Simulation summary

Q: What does SevenNet-0 (machine-learned potential) give for chalcopyrite CuGaSe2 (space group I-42d) (at 6 GPa)?
A: The volume is 20.8 Å³ per atom.
Experimentally, CuGaSe2 (I-42d) at ambient pressure has a volume of 21.76 Å³/atom (293 K, diffraction).

Q: What does rVV10 give for TaSn4S10 (space group P-3m1)?
A: The volume is 22.9 Å³ per atom.

Q: What does PET-MAD-S 1.6 (machine-learned potential) give for Ge2Sn (space group No. 156) ((0001) biaxial strain, ε = -0.75%)?
A: The volume is 26.8 Å³ per atom.

Q: What does WC give for WO3 (space group P4/nmm)?
A: The volume is 13.9 Å³ per atom.
In the lab, it shows a volume of 13.83 Å³/atom (diffraction).

Q: What does r²SCAN give for NbAl3 (space group No. 65)?
A: The volume is 16.2 Å³ per atom.

Q: What does MACE-MPA-0+D3(BJ) (machine-learned potential) give for ordered Ga0.5Al0.5N (space group No. 156)?
A: The volume is 10.9 Å³ per atom.

Q: What does PET-OMat-S (machine-learned potential) give for In6N2As3Sb (space group No. 156)?
A: The volume is 25.8 Å³ per atom.

Q: What does PET-OMat-S (machine-learned potential) give for NbSiC2 (space group P63mc) (at 5 GPa)?
A: The volume is 12.2 Å³ per atom.